Calculated properties

U3O8 [Cmcm], Er substituting for U (site 1 of 3), 1 in 12; DFT-HSE06 (remark: doubtful); theoretical widest gap in the density of states around E$_{F}$: 1.746 eV; vs lab value: U3O8 (Amm2): band gap = 1.89 eV (film, UV-vis spectroscopy)
Ga$_{3}$B$_{2}$P$_{5}$ [R3m]; DD-PBE0; theoretical widest gap in the density of states around E$_{F}$: 1.225 eV; theoretical E$_{LUMO}$ − E$_{HOMO}$: 1.225 eV